Volume: calculated and measured

Sr2NCl (R-3m). Calculations give 22.45 Å³/atom with PBEsol, 21.92 Å³/atom with HSE06+D3, 22.55 Å³/atom with CHGNet 0.3.0+D3(BJ) (machine-learned potential), 21.59 Å³/atom with LDA, 23.03 Å³/atom with r2SCAN, 23.2 Å³/atom with PET-MAD-S 1.6 (machine-learned potential), 23.02 Å³/atom with PBE+D3 and 23.57 Å³/atom with PBE. Experiment gives 22.81 Å³/atom (diffraction).

C5H9ClN6O2 (P21). Calculations give 9.99 Å³/atom with r2SCAN+rVV10. Experiment gives 10.44 Å³/atom (173 K, diffraction).

Zn4B6O13 (I-43m). Calculations give 9.04 Å³/atom with PBEsol, 9.05 Å³/atom with HSE06, 8.98 Å³/atom with r2SCAN+rVV10 and 9.03 Å³/atom with r2SCAN. Experiment gives 9.07 Å³/atom (60 K, diffraction), 9.07 Å³/atom (40 K, diffraction) and 9.08 Å³/atom (220 K, diffraction).

K(HF)(H2PO4) (P21/c). Calculations give 11.77 Å³/atom with r2SCAN. In the lab it is 11.80 Å³/atom (150 K, diffraction), 11.53 Å³/atom (292 K, diffraction), 11.91 Å³/atom (250 K, diffraction) and 11.34 Å³/atom (150 K, diffraction).